Simulation summary

At the MACE-MPA-0 (machine-learned potential) level, trigonal GaAlSiO [P3m1, #156] shows a formation energy of -0.63 eV/atom. At the r²SCAN+rVV10 level, orthorhombic ordered Si0.5Ge0.5S2 [Pccm, #49] (1:1 superlattice) shows an average electron effective mass of 0.83 mₑ. At the PET-OMat-S (machine-learned potential) level, tetragonal ordered LiAg2Sn0.5Ge0.5 [P4/nmm, #129] (2:2 superlattice) shows a mean atomic volume of 17.7 Å³/atom. At the DFT (r2SCAN) level, HfTaCN [R3m] shows a mean density of states in a window of roughly ±0.4 eV centred on EF of 0.286 states/eV per atom. According to SevenNet-l3i5+D3(BJ) (machine-learned potential), a sheet of Cd2AsBr (two layers, parallel, Cd over Cd) has an interlayer binding energy of the bilayer of 0.267 J m-2. At the DFT-PBE level, YOCl [P4/nmm] (remark: doubtful: it includes the strain energy of another functional's geometry) shows a formation energy of -3.06 eV/atom. In the lab, YOCl (P4/nmm) shows a formation enthalpy of -1020 kJ/mol (powder, 298 K, oxide melt drop solution calorimetry). According to DFT-PBEsol, tetragonal NaAgCl2 [P4/mmm, #123] (1:1 superlattice) has a mean atomic volume of 20.8 Å³/atom. According to PBE+D3(BJ), a two-dimensional structure of zirconium(IV) sulfide (ZrS2) (two monolayers stacked with a 180° twist, sulfur above deeper-lying sulfur) has an interlayer binding energy of the bilayer of 0.360 J m-2. At the HSEsol level, a two-dimensional structure of PtSeTe (parallel-stacked bilayer, Te on top of Te) (remark: doubtful: this k-mesh is coarse for a metal) shows a workfunction of 5.46 eV. At the MACE-MPA-0 (machine-learned potential) level, NbW2 [Fmmm] shows a mean atomic volume of 16.7 Å³/atom. According to DFT (r2SCAN), orthorhombic SnPbSi2CGe3 [Pmm2, #25] (1:1 superlattice) has a volumetric mass density of 5.674 g/cm^3, an average nearest-neighbour interatomic distance of 2.238 Å, a lattice parameter a of 4.044 Å, a lattice parameter b of 7.023 Å, a cell length c of 6.305 Å and an average distance between Sn and its 2 nearest neighbours of 2.660 Å. At the PBE+D3(BJ) level, a two-dimensional structure of gallium(II) selenide (GaSe) (parallel-stacked bilayer with Se in the hollow position) shows a lattice parameter a of 3.778 Å, an average nearest-neighbour interatomic distance of 2.468 Å, a thickness excluding van der Waals radii of 12.79 Å and a center-to-center interlayer distance of 7.961 Å.